Calculated properties

HSE06 gives Fr₄AuBr₃ [Cmmm] (remark: without LO-TO splitting) a highest optical phonon frequency at Γ of 75 1/cm. PET-OMAD-S (machine-learned potential) predicts that W₈NbMo [P-1] (-4.5% (001) biaxial strain) (remark: without LO-TO splitting) has a highest optical phonon frequency at Γ of 279 1/cm. LDA gives barium monoxide [P6₃mc] (remark: without LO-TO splitting) a highest optical phonon frequency at Γ of 388 1/cm. Experimentally, BaO (Fm-3m) has a highest zone-centre phonon of 146 cm⁻¹ (infrared TO mode). MACE-MPA-0+D3(BJ) (machine-learned potential) predicts that ZrS3 [P21/m] (+1.5% uniaxial strain along [100]) (remark: without LO-TO splitting) has a highest optical phonon frequency at Γ of 494 1/cm. Measurements on unstrained ZrS3 (P21/m) find a highest zone-centre phonon of 525 cm⁻¹ (Raman). MACE-MPA-0 (machine-learned potential) predicts that SrAgNiZn [R3m] (remark: without LO-TO splitting) has a highest optical phonon frequency at Γ of 190 1/cm. GFN1-xTB (tight binding) gives Sn₄Ge₇Pb [P3m1] (remark: without LO-TO splitting) a highest optical phonon frequency at Γ of 242 1/cm. r²SCAN gives LiScSTe [P3m1] (using the LiLuSTe cell parameters) (remark: without LO-TO splitting) a highest optical phonon frequency at Γ of 352 1/cm. PET-OMAD-S (machine-learned potential) gives PdTeO₄ [C2/c] (remark: without LO-TO splitting) a highest optical phonon frequency at Γ of 636 1/cm. PET-OMat-S (machine-learned potential) predicts that CdZn₃Se₃Te [P3m1] (remark: without LO-TO splitting) has a highest optical phonon frequency at Γ of 211 1/cm. HSE06 gives cesium lead tribromide [R-3c] (-3% (0001) biaxial strain) (remark: without LO-TO splitting) a highest optical phonon frequency at Γ of 161 1/cm. PET-MAD-S 1.6 (machine-learned potential) gives Pd4AuIn [C2/m] (at 9 GPa) (remark: without LO-TO splitting) a highest optical phonon frequency at Γ of 218 1/cm. PET-OMat-S (machine-learned potential) gives ordered W₀.₅Mo₀.₅Ge₂ [C2/m] (remark: without LO-TO splitting) a highest optical phonon frequency at Γ of 250 1/cm. r²SCAN predicts that MgTa2O6 [C2/m] (remark: without LO-TO splitting) has a highest optical phonon frequency at Γ of 872 1/cm. MACE-MPA-0 (machine-learned potential) gives Hg₄ZnS₄Se [R3m] (remark: without LO-TO splitting) a highest optical phonon frequency at Γ of 281 1/cm. HSE06 predicts that Fe₇Mn [Im-3m] (remark: without LO-TO splitting) has a highest optical phonon frequency at Γ of 295 1/cm. PBEsol predicts that CdPb₅S₂Se₄ [P1] (using the CdHg₅S₂Se₄ cell parameters) (remark: without LO-TO splitting) has a highest optical phonon frequency at Γ of 236 1/cm. r²SCAN gives reidite (zirconium orthosilicate) ((001)-plane biaxial strain: +2.4%, cell clamped out of plane) (remark: without LO-TO splitting) a highest optical phonon frequency at Γ of 828 1/cm. When unstrained ZrSiO4 (I41/a) is measured, the highest zone-centre phonon is 887 cm⁻¹ (298 K, Raman). SevenNet-0+D3(BJ) (machine-learned potential) gives Zn₂SnSiO₆ [R3] (remark: without LO-TO splitting) a highest optical phonon frequency at Γ of 675 1/cm. r²SCAN predicts that CdSiPBi [I212121] (-1.2% uniaxial strain along [010]) (remark: without LO-TO splitting) has a highest optical phonon frequency at Γ of 413 1/cm. PET-MAD-S 1.6 (machine-learned potential) predicts that BeCd₃TeS₃ [R3m] (using the BeHg₃TeS₃ cell parameters) (remark: without LO-TO splitting) has a highest optical phonon frequency at Γ of 464 1/cm. SevenNet-l3i5 (machine-learned potential) predicts that BaMgOS [P6₃mc] (remark: without LO-TO splitting) has a highest optical phonon frequency at Γ of 599 1/cm. PBEsol predicts that Rb₄AuHCl₂ [P2/m] (using the Cs₄AuHCl₂ cell parameters) (remark: without LO-TO splitting) has a highest optical phonon frequency at Γ of 330 1/cm. HSE06 predicts that TiCr2 [Fd-3m] (+2.25% shear strain between [001] and [110]) (remark: without LO-TO splitting) has a highest optical phonon frequency at Γ of 409 1/cm. PBEsol predicts that BaCa2Br6 [P-31m] (+2.4% uniaxial strain along [0001]) (remark: without LO-TO splitting) has a highest optical phonon frequency at Γ of 213 1/cm.